DFT results

MgCu$_2$SiSe$_4$ (space group #121) / HSE06 hybrid DFT / calculated smallest direct gap 2.036 eV / hole mass (harmonic mean over directions) 0.445 m_e
Mo3WO12 (space group Cm), +3% biaxial strain in the (001) plane / HSEsol / calculated smallest direct gap 3.382 eV
Ge$_3$NO$_4$F$_3$ (space group #146) / HSE06 hybrid DFT / calculated smallest direct gap 2.982 eV
MgCl2, sheet, -0.5% biaxial strain in its plane / HSE12s / calculated smallest direct gap 7.695 eV / hole mass (harmonic mean over directions) 0.929 m_e / energy relative to the unstrained cell 0.335 meV/atom / mean in-plane stress, positive in tension -0.262 N/m
Ga$_5$AlP$_4$As$_2$ (space group #8) / r2SCAN meta-GGA / calculated smallest direct gap 1.736 eV
Ga$_2$SeS (space group #8) / r2SCAN+D3(BJ) / calculated smallest direct gap 2.143 eV
PbCdSnTe$_3$ (space group #156), ε$_{biax}$ = +2.4% in the (0001) plane / r2SCAN meta-GGA / calculated smallest direct gap 0.752 eV
Lu$_2$ScAlO$_6$ (space group #12), ε_[010] = -1.5%, uniaxial / GGA-PBEsol / calculated smallest direct gap 3.812 eV
KHCl$_2$ (space group #166) / HSE06 hybrid DFT / calculated smallest direct gap 6.593 eV / shear modulus (Hill average) 2.30 GPa / Young's modulus (Hill average) 6.47 GPa / elastic constant C11 13.67 GPa / elastic constant C12 8.20 GPa / elastic constant C13 9.90 GPa
In$_2$ZrCl$_6$ (space group #148) / r2SCAN+rVV10 / calculated smallest direct gap 3.001 eV
CF$_4$ phase II, ε$_{biax}$ = +1.5% in the (001) plane / evGW0@r2SCAN / calculated smallest direct gap 15.22 eV
LiTaPtZn (space group #216) / HSE12s / calculated smallest direct gap 1.756 eV / hole mass (harmonic mean over directions) 0.368 m_e
MgCd$_3$Se$_4$ (space group #12), +3% [100] uniaxial strain, lateral dimensions fixed / HSE06 hybrid DFT / calculated smallest direct gap 0.853 eV / energy relative to the unstrained cell 6.257 meV/atom / uniaxial stress, positive in tension 3.210 GPa
C4H6O2 (space group P21/c) / evGW0@r2SCAN / calculated smallest direct gap 9.303 eV
Zn$_2$CdHg$_4$STe$_6$ (space group #8) / SOGGA11-X / calculated smallest direct gap 2.218 eV
Pb$_7$S$_5$Se$_2$ (space group #166), under an applied pressure of 4 GPa / r2SCAN-L / calculated smallest direct gap 0.445 eV
AlO (space group Imm2) / mBJ / calculated smallest direct gap 3.804 eV
MgCuGaTe$_3$ (space group #8) / WC / calculated smallest direct gap 0.359 eV
Au$_2$InAsSe$_4$ (space group #82), same cell size and shape as Au$_2$GaAsSe$_4$ / HSE12s / calculated smallest direct gap 1.146 eV
C$_2$H$_5$NO$_2$ (space group #144), under an applied pressure of 4 GPa / DFT-LDA / calculated smallest direct gap 4.904 eV; vs measured: C2H5NO2 (P31) at ambient pressure: optical gap = 4.86 eV (UV-vis transmission)
Cs$_3$SeO$_4$F (space group #140) / HSE06 hybrid DFT / calculated smallest direct gap 6.169 eV
Cs$_2$CdClI$_3$ (space group #71) / r2SCAN0 / calculated smallest direct gap 4.074 eV
Ga$_8$Te$_5$Se$_3$ (space group #6), ordered Pm structure with 19% unlike-atom pairs / HSE06+D3 / calculated smallest direct gap 1.241 eV / energy relative to the Pm order with 36% unlike pairs 0.081 meV/atom
InAlB$_2$P$_4$ (space group #121) / GGA-PBEsol / calculated smallest direct gap 0.515 eV
C$_4$H$_9$NSe$_3$ (space group #19) / DD-PBE0 / calculated smallest direct gap 2.789 eV
Cd$_4$ZnS$_3$Te$_2$ (space group #8) / HSE06 hybrid DFT / calculated smallest direct gap 1.489 eV
Mg3CdZn2S6 (space group Cm) / HSE06 hybrid DFT / calculated smallest direct gap 3.541 eV
tetragonal scheelite BiVO$_4$, +1.6% (001) biaxial strain, out-of-plane dimension fixed / WC / calculated smallest direct gap 2.360 eV
PbMg$_2$Se$_2$Te (space group #71), ε_[001] = +0.75%, uniaxial / B3PW91 / calculated smallest direct gap 2.189 eV
SiH$_8$ (space group #119) / HSE06+D3 / calculated smallest direct gap 8.722 eV
MgHg$_3$S$_4$ (space group #160) / AM05 (remark: doubtful: the gap is so narrow that the bands may be crossed or inverted) / calculated smallest direct gap 0.068 eV
Li2BaGeS3Se (space group Cm) / HSE06 hybrid DFT / calculated smallest direct gap 2.993 eV / hole mass (harmonic mean over directions) 0.895 m_e